{"compound": "Zr4IrPd", "space_group": "P4/mcc", "method": "r2SCAN", "unscreened free-carrier plasma energy ħω_p [eV]": 2.48, "minimum unscreened plasma energy over polarizations [eV]": 2.33, "lowest plasmon energy ħω_pl [eV]": 9.07, "LSPR quality factor −ε′/ε″ (λ = 633 nm)": 0.24, "solar-weighted absorptance of an optically thick sample [%]": 37, "visible light transmittance of a 10 nm film [%]": 23}
{"compound": "Ni2PdF8", "space_group": "C2/m", "method": "HSE06", "calculated energy band gap [eV]": 3.1}
{"compound": "Ca3Ni4Al4", "space_group": "I-43m", "method": "r2SCAN", "interband part of Im ε(ω) at a photon energy of 3 eV": 8.4, "interband part of Im ε(ω) at a photon energy of 5 eV": 4.7}
{"compound": "Ag2Ni2PtO6", "space_group": "C2/m", "method": "r2SCAN+U", "density of states at the Fermi level [per eV per atom]": 0.32}
{"compound": "TiAuGa", "space_group": "F-43m", "method": "r2SCAN", "calculated energy band gap [eV]": 0.8}
{"compound": "CaLa4Te5", "space_group": "I4/mmm", "method": "r2SCAN+rVV10", "electron occupation of the 5d subshell per lanthanum atom": 2.2, "electron occupation of the 4f subshell per lanthanum atom": 0.2, "La 4f-band center vs. EF (occupied states) [eV]": -2.02, "electron occupation of the 5s subshell per tellurium atom": 1.6, "Te 5s-band center vs. EF (occupied states) [eV]": -12.23, "electron occupation of the 5p subshell per tellurium atom": 4.5}
{"compound": "BaFe2IrO6(O2)", "space_group": "C2/m", "method": "r2SCAN+U", "formation energy from the elements [eV atom⁻¹]": -1.4}
{"compound": "HfCuGaGe", "space_group": "P4/nmm", "method": "r2SCAN", "absorption cross section per particle volume (C_abs/V) for a small sphere immersed in water, 400 to 700 nm [μm²/μm³]": 16, "absorption cross section per particle volume (C_abs/V) for a small sphere immersed in water, 700 to 1350 nm [μm²/μm³]": 6.0}
{"compound": "CaAgAs", "space_group": "P4/nmm", "method": "r2SCAN", "cell volume per atom [Å³/atom]": 22, "experimental value": "CaAgAs (P-62m): volume = 21.32 Å³/atom (diffraction)"}
{"compound": "Sr2HTeF", "space_group": "I-4m2", "method": "r2SCAN", "valence-band separation Ev1 − Ev2 [eV]": 0.94}
{"compound": "RbInHfF6", "space_group": "P-31c", "method": "r2SCAN", "conduction-band density-of-states effective mass [m_0]": 1.2, "effective density of states in the conduction band at 300 K [cm⁻³]": 3.5e+19, "E_CB2 − E_CB1 [eV]": 2.08, "effective mass of a hole (m*h) [m_0]": 1.2, "mh* (DOS) [m_0]": 1.5, "effective density of states at the valence band edge at 300 K [cm⁻³]": 4.7e+19}
{"compound": "C15H11AgCl3N5O3", "space_group": "P-1", "method": "r2SCAN+rVV10", "C44 [GPa]": 8.4, "C55 [GPa]": 13.5, "C66 [GPa]": 6.6, "C14 [GPa]": 4.3, "C15 [GPa]": -5.2, "C16 [GPa]": -0.8}
{"compound": "TlWSbO6", "space_group": "Ima2", "method": "r2SCAN", "hull distance [meV/atom]": 0.0, "cohesion energy [eV atom⁻¹]": 5.13, "density [g/cm³]": 7.35, "formation energy per atom including spin-orbit coupling [eV atom⁻¹]": -1.803}
{"compound": "Rb2NaTlBr4", "space_group": "P2/m", "method": "r2SCAN+rVV10", "dNN(Na–Br) [angstrom]": 3.08, "dNN(Tl–Br) [angstrom]": 3.27, "dNN(Rb–Br) [angstrom]": 3.32}
{"compound": "Nb3Rh4Zn", "space_group": "Pmma", "method": "r2SCAN", "absorption cross section per particle volume (C_abs/V) for a small sphere immersed in water, 400 to 700 nm [μm²/μm³]": 10, "absorption cross section per particle volume (C_abs/V) for a small sphere immersed in water, 700 to 1350 nm [μm²/μm³]": 3.5}
{"compound": "CsLaPdO3", "space_group": "C2/m", "method": "r2SCAN", "average atomic basin volume of cesium from Bader analysis [Å3]": 31.9, "average atomic basin volume of lanthanum from Bader analysis [Å3]": 18.4, "average atomic basin volume of palladium from Bader analysis [Å3]": 17.1, "average atomic basin volume of oxygen from Bader analysis [Å3]": 13.6}
{"compound": "K4Ni3F10", "space_group": "I4/mmm", "method": "HSE06", "calculated smallest direct gap [eV]": 6.25}
{"compound": "Rb3NiO2", "space_group": "P42/mnm", "method": "r2SCAN+rVV10", "effective mass of conduction electrons within the a–b plane [m_0]": 3.1, "conduction-band effective mass along c [m_0]": 6.6}
{"compound": "LaNiAgSn2", "space_group": "P4/nmm", "method": "r2SCAN", "C11 [GPa]": 148, "C12 [GPa]": 43.5, "C13 [GPa]": 73.1, "C33 [GPa]": 124, "C44 [GPa]": 43.0, "C66 [GPa]": 37.4}
{"compound": "La2Ni2Ga3", "space_group": "C2/m", "method": "r2SCAN", "interband part of Im ε(ω) at a photon energy of 0.5 eV": 77, "interband part of Im ε(ω) at a photon energy of 0.75 eV": 50, "interband part of Im ε(ω) at a photon energy of 1 eV": 38, "interband part of Im ε(ω) at a photon energy of 1.25 eV": 31, "interband part of Im ε(ω) at a photon energy of 1.5 eV": 22, "interband part of Im ε(ω) at a photon energy of 2 eV": 20}
{"compound": "CsUVCl6", "space_group": "P312", "method": "r2SCAN+U+rVV10", "conduction-band density-of-states effective mass [m_0]": 9.6, "effective density of states in the conduction band at 300 K [cm⁻³]": 7.5e+20, "energy offset of the next same-spin conduction band [eV]": 0.03, "exchange splitting between the conduction band minima of the two spin channels [eV]": 0.21, "mh* (DOS) [m_0]": 32, "effective density of states at the valence band edge at 300 K [cm⁻³]": 4.6e+21}
{"compound": "PdAu2Sn6", "space_group": "C2/m", "method": "r2SCAN", "Drude plasma energy ħΩ_p [eV]": 3.99, "RMS Fermi velocity [×10⁵ m/s]": 6.84, "product of resistivity and mean free path [×10⁻¹⁶ Ω m²]": 22.5, "lowest Drude plasma frequency [eV]": 3.85, "largest principal value of ωp [eV]": 4.18, "product of resistivity and electron mean free path along the most favourable axis [×10⁻¹⁶ Ω m²]": 20.7}
{"compound": "TiMoZn6", "space_group": "P4/mmm", "method": "r2SCAN", "interband part of Im ε(ω) at a photon energy of 0.5 eV": 22, "interband part of Im ε(ω) at a photon energy of 0.75 eV": 23, "interband part of Im ε(ω) at a photon energy of 1 eV": 23, "interband part of Im ε(ω) at a photon energy of 1.25 eV": 19, "interband part of Im ε(ω) at a photon energy of 1.5 eV": 20, "interband part of Im ε(ω) at a photon energy of 2 eV": 13}
{"compound": "CoNi2Pt4Cu", "space_group": "P4mm", "method": "r2SCAN", "shear modulus [GPa]": 94.1, "elastic modulus [GPa]": 248, "Poisson's ratio ν": 0.32, "density [g/cm³]": 16, "bulk modulus [GPa]": 227, "universal anisotropic index": 0.56}
{"compound": "ScIr2Sn2", "space_group": "Pmmn", "method": "r2SCAN", "calculated energy band gap [eV]": 0.0}
{"compound": "TiV2Ni", "space_group": "P4mm", "method": "r2SCAN with spin–orbit coupling", "orbital contribution to the Ti magnetic moment with spins oriented along the c axis [μB]": -0.003, "orbital moment μL of Ti for spins parallel to the a axis [μB]": -0.001}
{"compound": "La2Co2Rh3B4", "space_group": "Fmmm", "method": "r2SCAN", "dNN(Co–B) [angstrom]": 2.01, "dNN(Rh–B) [angstrom]": 2.18, "dNN(La–B) [angstrom]": 2.88}
{"compound": "Ca3MgRh", "space_group": "C2/m", "method": "r2SCAN", "interband part of Im ε(ω) at a photon energy of 3 eV": 4.8, "interband part of Im ε(ω) at a photon energy of 5 eV": 4.3}
{"compound": "BaZn3Al3", "space_group": "P21/m", "method": "r2SCAN", "unscreened free-carrier plasma energy ħω_p [eV]": 3.76, "minimum unscreened plasma energy over polarizations [eV]": 2.95, "lowest plasmon energy ħω_pl [eV]": 11.45, "LSPR quality factor −ε′/ε″ (λ = 633 nm)": 0.32, "solar-weighted absorptance of an optically thick sample [%]": 32, "visible light transmittance of a 10 nm film [%]": 16}
{"compound": "V2MoRh", "space_group": "Cmcm", "method": "r2SCAN with spin–orbit coupling", "MAE/V [MJ/m³]": 0.18, "E_MAE [meV per magnetic atom]": 0.021, "spin magnetization [T]": 0.20}
{"compound": "Sc8CAs3Te4", "space_group": "R-3m", "method": "r2SCAN", "interband part of Im ε(ω) at a photon energy of 0.5 eV": 4.9, "interband part of Im ε(ω) at a photon energy of 0.75 eV": 3.6, "interband part of Im ε(ω) at a photon energy of 1 eV": 3.9, "interband part of Im ε(ω) at a photon energy of 1.25 eV": 5.7, "interband part of Im ε(ω) at a photon energy of 1.5 eV": 8.6, "interband part of Im ε(ω) at a photon energy of 2 eV": 9.0}
{"compound": "Ag6MoBr12", "space_group": "R-3", "method": "r2SCAN+rVV10", "net spin moment [μ_B/atom]": 0.0}